* MoReS3Se in P3m1: GGA-PBE total magnetic moment per atom 0.05 Bohr magnetons per atom
* TaMoC2 in Pmm2: GGA-PBEsol electronic DOS in a window of about ±0.2 eV centered on the Fermi energy 0.616 states/eV per atom, ⟨v_F⟩ 3.702 10⁵ m/s
* tin(IV) selenide in I-42d: GGA-PBE computed lowest direct bandgap 1.312 eV; vs experiment: SnSe2 (P-3m1): smallest direct gap 1.62 eV (optical measurement)
* zirconium titanate in C2: GGA-PBE computed electronic band gap 3.47 eV; vs experiment: ZrTiO4 (alloy, Pbcn): band gap 3.65 eV (diffuse reflectance at room temperature)
* NaCu3O2 in R-3m: GGA-PBE atomic volume 15.0 A^3/atom
* aluminium tantalate in I-4m2, under biaxial strain of -3% in the (001) plane: PBE0@PBE computed lowest direct bandgap 4.918 eV
* epsilon-Fe2N-type tungsten semicarbide, under biaxial strain of -2.25% in the (0001) plane: GGA-PBEsol electronic DOS in a window of about ±0.2 eV centered on the Fermi energy 0.599 states/eV per atom, energy relative to the unstrained structure 19.73 meV atom⁻¹, mean in-plane stress (negative in compression) -10.82 GPa
* In2GaAl3P6 in P-4m2, under biaxial strain of -3% in the (110) plane: GGA-PBEsol out-of-plane strain normal to (110) 3.030 %
* R-niobium(V) oxide in C2/m: LDA atomic volume 13.4 A^3/atom; vs experiment: volume 14.64 Å³/atom (diffraction)
* NaMgHBr2 in Pmmm, at a pressure of 1.5 GPa: GGA-PBEsol a 3.660 Å, unit-cell parameter b 3.701 Å, lattice constant c 7.349 Å, crystal density 3.471 g/cm3, mean nearest-neighbor separation 2.435 Å, shortest bond length from H to its first coordination sphere 1.830 Å
* strontium digallide in P6/mmm: revTPSS atomic volume 25.3 A^3/atom
* KBe2BO3F2 in R32, at a pressure of 20 GPa: GGA-PBEsol m_e* 3.04 m0
* K2Na2OI2 in I4/mmm, [100]–[001] shear strain: +1.8%: r²SCAN mean nearest-neighbor separation 2.597 Å, shortest bond length from Na to its first coordination sphere 2.220 Å, distance from sodium to the furthest atom in its first coordination sphere 2.220 Å
* SnSi3C4 in Amm2, under uniaxial strain of -0.8% in the [100] direction: GGA-PBEsol softest optical mode frequency at q = 0 (negative if unstable) 151.2 1/cm
* Li4AlTaO6 in Amm2, under biaxial strain of -1.5% in the (100) plane: GGA-PBEsol atomic volume 10.3 A^3/atom
* WCrO6 in P4/mmm: PET-OMat-S (machine-learned potential) bulk elastic modulus 141 GPa
* Al2InGa3N3Sb3 in P31m: MACE-MPA-0 (machine-learned potential) atomic volume 20.1 A^3/atom
* Li2ZnV3O8 in P31c: PBE+U atomic volume 10.6 A^3/atom
* SbCoO3 in Pnma: PBE+U maximum spin magnetic moment on a single atom 2.680 μ_B
* Pb3Si3N8 in C2: PET-OMat-S (machine-learned potential) softest optical mode frequency at q = 0 (negative if unstable) 61.79 1/cm
* Pt3TeSSe4, sheet, +1.6% uniaxial strain along a shortest lattice vector, other dimensions held: HSE06@PBE computed electronic band gap 1.73 eV
* Mg4CBr4 in I4/mmm: PET-OMat-S (machine-learned potential) softest optical mode frequency at q = 0 (negative if unstable) 80.09 1/cm
* InGaAsBi in R3m: PET-OMAD-S (machine-learned potential) C44 17.65 GPa, Poisson's ratio (Voigt–Reuss–Hill average) 0.305, longitudinal acoustic velocity (polycrystalline average) 3.335 km/s, polycrystalline shear wave velocity 1.768 km/s, Θ_D (elastic) 189.6 K
* lead metasilicate in Cmcm: MACE-MPA-0+D3(BJ) (machine-learned potential) Voigt–Reuss–Hill shear modulus 72.47 GPa, VRH-averaged elastic modulus E 181.7 GPa, Poisson's ratio (Voigt–Reuss–Hill average) 0.253, longitudinal acoustic velocity (polycrystalline average) 5.152 km/s, polycrystalline shear wave velocity 2.961 km/s, Θ_D (elastic) 435.3 K; vs experiment: PbSiO3 (amorphous): Young's modulus 44.08 GPa
* ScTaGa2 in Pmm2: PET-OMAD-S (machine-learned potential) heat of formation -0.25 eV atom⁻¹
* SnPbSeTe in R3m: LDA atomic volume 28.7 A^3/atom
* CaGa2P2 in P6_3/mmc: GGA-PBE computed lowest direct bandgap 0.681 eV
* MgZnSSe in Pmm2, +1% uniaxial strain along [001]: GGA-PBE (remark: without LO-TO splitting) ω_max(Γ) 328 1/cm
* Pd2GeSi in Cm: PET-OMat-S (machine-learned potential) bulk elastic modulus 132 GPa
* LaIr3Si2 in P6/mmm, -3% biaxial strain in the (0001) plane, other dimensions held: rVV10 (remark: doubtful) electronic DOS in a window of about ±0.2 eV centered on the Fermi energy 0.331 states/eV per atom
* zirconium orthosilicate in Fmmm: GGA-PBEsol m_e* 0.98 m0
* AlBN2 in P-6m2: rev-vdW-DF2 atomic volume 12.4 A^3/atom